Simulation summary

SiPtGe (space group Pnma, no. 62) was studied in LAK, where its density of states within about 0.4 eV of the Fermi energy equals 0.384 states/eV per atom.
NiSi (space group Pmmn, no. 59) ([100]–[001] shear strain: +1.2%) was studied in HSE06, where its density of states within about 0.2 eV of the Fermi energy equals 0.186 states/eV per atom and its average Fermi velocity equals 8.394 10⁵ m/s.
Within r2SCAN, V3InO7 (space group P21/m, no. 11) is found to have a magnetic moment per atom of 0.4 μB per atom.
CdZn5Se2Te4 (space group P3m1, no. 156) was studied in GW (G₀W₀@r2SCAN), where its calculated band-gap energy equals 1.4 eV.
Within PET-OMAD-S+D3(BJ) (machine-learned potential), Mg2SnSe4 (space group Fd-3m) (+0.8% biaxial strain in the (001) plane) is found to have a strain energy of 0.669 meV per atom and an average in-plane stress (tensile positive) of 0.392 GPa.
Within r2SCAN+D3(BJ), Hg3SiS2F6 (space group P-3m1, no. 164) is found to have a volume per atom of 17 A^3/atom.
Within r2SCAN+D3(BJ), HfPt2S2Se4 (space group Cm, no. 8) is found to have a volume per atom of 22 A^3/atom.
Within LDA, NaAgTlPO4 (space group I-4, no. 82) (using the KNaTlPO4 cell parameters) is found to have a hole effective mass (harmonic mean over directions) of 2.154 m₀.
Within WC, Ag2ZnGa2S5 (space group Cm, no. 8) (-0.5% (001) biaxial strain) is found to have an electron effective mass of 0.15 m₀.
Within r2SCAN, CsVSe2 (space group C2/c) (spins alternating (010) planes) is found to have a magnetic moment per atom of 0.0 μB per atom.
Within HSE06+D3, Hf2ZrSn2Se10 (space group P-3m1, no. 164) (+1% (0001) biaxial strain) is found to have a cell parameter a of 3.812 angstrom, a lattice parameter c of 31.55 angstrom, a mass per unit volume of 6.169 g/cm3, a ⟨dNN⟩ of 2.688 angstrom, a distance from hafnium to the closest atom in its first coordination shell of 2.676 angstrom and a distance from Hf to its farthest first-shell neighbor of 2.677 angstrom.
Within PET-OMat-S (machine-learned potential), CoB2PbO6 (space group R-3) is found to have a G_VRH of 58.50 GPa, a polycrystalline Young's modulus (Hill) of 150.6 GPa, an elastic stiffness c11 of 243.4 GPa, an elastic stiffness c12 of 93.09 GPa, an elastic stiffness c13 of 69.99 GPa and an elastic stiffness c33 of 149.2 GPa.
BN (space group P-6m2) (+3% uniaxial strain along [1-100]) was studied in GFN1-xTB (tight binding), where its volume per atom equals 9 A^3/atom. In experiments on unstrained BN (F-43m), the volume is 5.91 Å³/atom (diffraction).
MgPd3 (space group Pmmn) was studied in PBEsol, where its volume per atom equals 15 A^3/atom.
ordered Ta0.5Nb0.5Pd2 (space group Cmmm, no. 65) (+2% (001) biaxial strain) was studied in MACE-MPA-0 (machine-learned potential), where its volume per atom equals 17 A^3/atom.
Sc7P3 (space group P63mc, no. 186) was studied in MS-PBEl, where its density of states within about 0.4 eV of the Fermi energy equals 0.856 states/eV per atom.